Sb4S3Se3 (space group P2/m, #10), on the lattice of In4S3Se3
functional: r2SCAN+D3(BJ)
mean distance to the nearest neighbour: 2.690 Å
mean distance from the Sb site to its 6 nearest neighbours: 2.793 Å

Ta4Ru2N3 (space group C2/m, #12), +0.75% biaxial strain in the (001) plane
functional: DFT (r2SCAN)
longest distance from Ru to its first shell of neighbours: 2.229 Å
strain normal to the (001) plane: -0.744 %

In4PAsSb2 (space group P3m1)
functional: DFT-PBEsol
volume: 30.6 Å³ per atom

Pr3Co13B2 (space group P6/mmm, #191)
functional: DFT-PBE
volume: 13.4 Å³ per atom

Zr3Co6Ga2 (space group Im-3m, #229)
functional: DFT-PBE
energy of formation: -0.44 eV per atom

ZrHfNbN3 (space group Imm2)
functional: MACE-MPA-0 (machine-learned potential)
shear modulus (Hill average): 98.72 GPa
Young's modulus (Hill average): 264.0 GPa
Poisson's ratio (Hill average): 0.337
longitudinal speed of sound in a polycrystal: 6.472 km/s
transverse speed of sound in a polycrystal: 3.207 km/s
elastic Debye temperature: 472.5 K

Mg2SiGeO6 (space group R3, #146), +1.5% biaxial strain in the (0001) plane
functional: DFT (LDA)
volume: 9.2 Å³ per atom

SnBiSbSe4 (space group R3m, #160)
functional: DFT (LDA)
density of states within about 0.2 eV of the Fermi level: 0.341 states/eV per atom

SrCaH4 (space group Pmn21, #31)
functional: DFT-PBE
density: 2.714 g/cm³
mean distance to the nearest neighbour: 2.360 Å
lattice constant a: 3.730 Å
lattice constant b: 6.142 Å
lattice constant c: 7.037 Å
mean distance from the Sr site to its 9 nearest neighbours: 2.539 Å

Sc2GaAl3N6 (space group Cm, #8), +2% uniaxial strain along [001]
functional: DFT-PBEsol
lattice constant a: 11.62 Å
lattice constant b: 3.235 Å
lattice constant c: 7.799 Å
density: 3.778 g/cm³
mean distance to the nearest neighbour: 1.929 Å
shortest distance from Al to its first shell of neighbours: 1.861 Å

Ga5AlN3Sb3 (space group Pm, #6), +2% biaxial strain in the (010) plane, other dimensions held
functional: DFT-PBE
mean distance to the nearest neighbour: 2.185 Å
shortest distance from Al to its first shell of neighbours: 1.846 Å
longest distance from Al to its first shell of neighbours: 1.975 Å

LiCaF3 (space group Cmcm, #63)
functional: DFT-PBE
calculated smallest direct gap: 6.654 eV

ZnScAlO4 (space group R3m, #160)
functional: MACE-MPA-0+D3(BJ) (machine-learned potential)
energy of formation: -2.67 eV per atom

Ti (space group Im-3m, #229)
functional: SevenNet-0 (machine-learned potential)
shear modulus (Hill average): 7.10 GPa
Young's modulus (Hill average): 20.76 GPa
elastic constant C11: 96.98 GPa
elastic constant C12: 91.70 GPa
elastic constant C44: 13.40 GPa
lab value: shear modulus = 15.3 GPa (β (bcc), 1273 K, average computed from measured single-crystal constants); Ti (P63/mmc): Young's modulus = 107 GPa (in tension)

ZrAl3-type Pd3In (space group I4/mmm, #139), started as I4/mmm (form 1)
functional: PET-OMAD-S (machine-learned potential)
shear modulus (Hill average): 51.25 GPa
Young's modulus (Hill average): 139.0 GPa
elastic constant C11: 210.6 GPa
elastic constant C12: 122.6 GPa
elastic constant C13: 147.4 GPa
elastic constant C33: 192.7 GPa

hexagonal graphite (C), +3% biaxial strain in the (0001) plane, other dimensions held
functional: GFN1-xTB (tight binding)
energy relative to the unstrained cell: 66.05 meV/atom
mean in-plane stress, positive in tension: 38.51 GPa

Cs2PtC2 (space group P-3m1, #164)
functional: r2SCAN+rVV10
calculated smallest direct gap: 1.390 eV

NiSi (space group Pmmn), -0.75% biaxial strain in the (001) plane
functional: DFT-PBE
lowest optical phonon at the zone centre (negative if imaginary): 177.1 cm⁻¹

TlSr2AsCl2 (space group P-6m2, #187)
functional: MACE-MPA-0 (machine-learned potential)
volume: 32.5 Å³ per atom

SnSi5 (space group I-4m2, #119)
functional: DFT-PBE
energy of formation: 0.10 eV per atom

MgCdSe2 (space group P4mm, #99)
functional: rev-vdW-DF2
volume: 29.0 Å³ per atom

Sr2LaRuO6 (space group R-3, #148)
functional: DFT (r2SCAN)
energy of formation: -2.67 eV per atom

hexagonal WSi2 (space group P6222, #180), +2% biaxial strain in the (11-20) plane
functional: r2SCAN+rVV10
volume: 13.7 Å³ per atom
lab value: unstrained WSi2 (I4/mmm): volume = 13.48 Å³/atom (diffraction)

α-SnO, -0.75% biaxial strain in the (001) plane
functional: TPSS
density of states within about 0.2 eV of the Fermi level: 0.045 states/eV per atom

SrTiO3 (space group Amm2, #38), +0.8% uniaxial strain along [100]
functional: GW (G0W0 from PBE)
remark: doubtful: the cell may not be fully relaxed
calculated smallest direct gap: 3.751 eV
lab value: unstrained SrTiO3 (cubic perovskite): smallest direct gap = 3.75 eV (Γ-Γ)

LiPd2Cu (space group Fm-3m, #225), on the lattice of LiPd2Ge
functional: DFT-PBE
mean Fermi velocity: 2.782 10⁵ m/s

chalcopyrite CuInSe2 (space group I-42d), +1.5% uniaxial strain along [110]
functional: PET-MAD-S 1.6 (machine-learned potential)
volume: 24.7 Å³ per atom
lab value: unstrained CuInSe2 (I-42d): volume = 24.30 Å³/atom (293 K, diffraction)

ZrC (space group R3m, #160)
functional: hybrid DFT (HSE06)
calculated band gap: 1.27 eV

Al2TaBiO8 (space group P2, #3)
functional: PBE0@PBE
calculated smallest direct gap: 3.941 eV

Hf2Ti3CN4 (space group R3m, #160), -3% biaxial strain in the (0001) plane
functional: DFT-PBE
strain normal to the (0001) plane: 2.203 %

ZrMoTe4 (space group P-6m2, #187), +4.5% biaxial strain in the (0001) plane
functional: rev-vdW-DF2
remark: doubtful
density of states within about 0.2 eV of the Fermi level: 0.322 states/eV per atom

ScGaN2 (space group R3m, #160)
functional: DFT-PBE
energy of formation: -0.97 eV per atom